First-principles data

PET-OMat-S (machine-learned potential) run on monoclinic Ni3Co2Fe [C2/m] finished: bulk elastic modulus = 166 GPa
MACE-MPA-0 (machine-learned potential) run on rhombohedral ZnCdNCl [R3m] finished: bulk elastic modulus = 28 GPa
PBE run on orthorhombic TiHfSrBaO6 [Pmm2] finished: bulk elastic modulus = 134 GPa
GFN1-xTB (tight binding) run on rhombohedral AlB4N5 [R3m] finished: bulk elastic modulus = 292 GPa
PET-OMat-S (machine-learned potential) run on K4NiPdAs4 [C2/m] finished: bulk elastic modulus = 19 GPa
PET-MAD-S 1.6 (machine-learned potential) run on trigonal GaAuTe2 [P3m1] finished: bulk elastic modulus = 50 GPa
LDA run on monoclinic SnTiSSe3 [Cm] finished: bulk elastic modulus = 41 GPa
GFN1-xTB (tight binding) run on trigonal Sn3Ge9Si4 [P3m1] finished: bulk elastic modulus = 67 GPa
PBEsol run on monoclinic Sn2PbBaS4 [C2/m] finished: bulk elastic modulus = 50 GPa
Stillinger-Weber (force field) run on ZnCd3Te3Se [R3m] finished: bulk elastic modulus = 48 GPa
Stillinger-Weber (force field) run on rhombohedral HgCdSeTe [R3m] finished: bulk elastic modulus = 47 GPa
PBE run on tetragonal Al2AgCuS4 [I-4] finished: bulk elastic modulus = 72 GPa
PBEsol run on ScCu2InO4 [C2/m] finished: bulk elastic modulus = 139 GPa
LDA run on chalcopyrite InCuSe2 [I-42d] finished: bulk elastic modulus = 68 GPa [experimental value: bulk modulus = 72 GPa (X-ray diffraction in a diamond anvil cell)]
PET-MAD-S 1.6 (machine-learned potential) run on LiAgCl2 [Pmmn] finished: bulk elastic modulus = 39 GPa
MACE-MPA-0 (machine-learned potential) run on monoclinic ZnMg4O5 [C2/m] finished: bulk elastic modulus = 152 GPa
PBE run on hexagonal Zn5Li [P-62m] finished: bulk elastic modulus = 62 GPa
GFN1-xTB (tight binding) run on trigonal Al6AsP5 [P31m] finished: bulk elastic modulus = 69 GPa
PBEsol run on CdHfAs2O8 [I-4m2] finished: bulk elastic modulus = 160 GPa
GFN1-xTB (tight binding) run on SiGeC2 [P-4m2] finished: bulk elastic modulus = 184 GPa
PET-MAD-S 1.6+D3(BJ) (machine-learned potential) run on cubic LiNa3H4 [Pm-3m] finished: bulk elastic modulus = 25 GPa
r2SCAN run on L12 AuAg3 [Pm-3m] finished: bulk elastic modulus = 115 GPa
MACE-MPA-0 (machine-learned potential) run on Y2TaNbO8 [Immm] finished: bulk elastic modulus = 166 GPa
PET-OMat-S+D3(BJ) (machine-learned potential) run on monoclinic Zr2HfS4Se2 [Cm] finished: bulk elastic modulus = 37 GPa
PET-OMat-S (machine-learned potential) run on rhombohedral NiCdSe2 [R3m] finished: bulk elastic modulus = 56 GPa
SevenNet-l3i5 (machine-learned potential) run on orthorhombic AlCuTi2 [Pmmm] finished: bulk elastic modulus = 121 GPa
MACE-MPA-0+D3(BJ) (machine-learned potential) run on CdTlIn3As4Se [R3m] finished: bulk elastic modulus = 54 GPa
PBEsol run on trigonal AlGa5P4As2 [P3m1] finished: bulk elastic modulus = 80 GPa
PBEsol run on trigonal NiPdSi [P3m1] finished: bulk elastic modulus = 121 GPa
PET-OMat-S (machine-learned potential) run on rhombohedral CoMn7La4Ge4 [R3m] finished: bulk elastic modulus = 84 GPa
PBE+D3(BJ) run on antiperovskite SnSr3O [Pm-3m] finished: bulk elastic modulus = 49 GPa
PET-OMat-S (machine-learned potential) run on orthorhombic V2HfC3 [Immm] finished: bulk elastic modulus = 265 GPa